At the PET-MAD-S 1.6 (machine-learned potential) level, CN2Nb2Zr in I4/mmm, #139 shows a K0 of 240 GPa. According to r²SCAN+rVV10, In (indium) in I4/mmm, #139 has a DOS near EF (about ±0.4 eV) of 0.413 states/eV per atom. At the DFT-PBEsol level, NaCl-type cadmium sulphide shows a G_Hill of 38.33 GPa, an isotropic Young's modulus in the Voigt–Reuss–Hill (VRH) scheme of 99.87 GPa, a relative energy vs. the wurtzite polymorph of 84.81 meV atom⁻¹, a Poisson's ratio νH in the Hill approximation of 0.303, a longitudinal sound velocity vl (polycrystalline) of 4.723 km/s and a S-wave velocity of the polycrystalline material of 2.512 km/s. In the lab, CdS (P63mc) shows a shear modulus of 15 GPa and a Young's modulus of 42 GPa. In the lab, CdS (hexagonal, P63mc) shows a Poisson's ratio of 0.38 (polycrystal, 293 K). In the lab, CdS (wurtzite, P63mc) shows a longitudinal speed of sound of 4.24 km/s and a transverse speed of sound of 1.84 km/s. At the DFT (LDA) level, AlN3Sc2 in I4/mmm, #139 shows a mean atomic volume of 10 A^3/atom. At the DFT-PBEsol level, Au (gold) shows an elastic stiffness constant C44 of 35.22 GPa, a Poisson's ratio νH in the Hill approximation of 0.435, a longitudinal sound velocity vl (polycrystalline) of 3.279 km/s, a S-wave velocity of the polycrystalline material of 1.114 km/s and a ΘD (elastic) of 146.7 K. Measurements on Au (Fm-3m) find a C44 of 42 GPa (cubic, single crystal, 296.5 K), a Poisson's ratio of 0.42 (fcc), a longitudinal speed of sound of 3.24 km/s (approximate), a transverse speed of sound of 1.2 km/s (approximate) and a Debye temperature of 175 K (from electrical resistivity). According to DFT-PBE, B1 sodium hydride has a Poisson's ratio νH in the Hill approximation of 0.174, a longitudinal sound velocity vl (polycrystalline) of 5.942 km/s, a S-wave velocity of the polycrystalline material of 3.732 km/s and a ΘD (elastic) of 506.3 K. According to optB88-vdW, MoTaW in P3m1, #156 has a mean atomic volume of 17 A^3/atom. According to DFT-PBEsol, CaCd2P2 in P-3m1 (+2.4% biaxial strain in the (0001) plane) has a computed minimum direct band gap of 0.737 eV. Experimentally, unstrained CaCd2P2 (P-3m1) has a band gap of 1.58 eV (powder, photoluminescence).